First-principles data

According to MACE-MPA-0 (machine-learned potential), Pd₂Mn in Immm (remark: not the ground state) has a B_0 of 138 GPa.
According to PBEsol, Li₃NaO₂ in Pn-3m (remark: doubtful) has a hole effective mass (harmonic mean over directions) of 1.506 m_e.
According to DD-PBE0, BiKF₄ in P4/mmm has a calculated band gap E_g of 6.60 eV.
According to GAM, Ni₄YSi in Cmmm has a ΔE_f of -0.58 eV atom⁻¹.
At the rigid-ion Morse (force field) level, SiO2 in Pbca shows a V/N of 8.6 A^3/atom. Measurements on SiO2 (P3221) find a volume of 12.55 Å³/atom (diffraction).
According to HISS+SOC, La₄As in Pm-3m has a V/N of 40.5 A^3/atom.
According to HISS, Cd₃MnSe₄ in P-42m has a calculated band gap E_g of 2.23 eV.
According to HSE06, PdSrSb in P6₃/mmc has a N(E) within ~0.2 eV of E_F of 0.619 states/eV per atom.
At the TPSS level, TiHf₃CN₃ in P3m1 shows a N(E) within ~0.2 eV of E_F of 0.274 states/eV per atom.
According to PBEsol, AuPtY₂ in P4/mmm (remark: without LO-TO splitting) has a highest phonon wavenumber at q = 0 (without LO–TO splitting) of 195 1/cm.
According to PBEsol, TlCaSbBr₂Cl₄ in C2 (+3% axial strain in the [001] direction) has a V/N of 33.5 A^3/atom.
According to vdW-DF-C09, CaAu3B in P-6m2 has a ΔE_f of -0.06 eV atom⁻¹.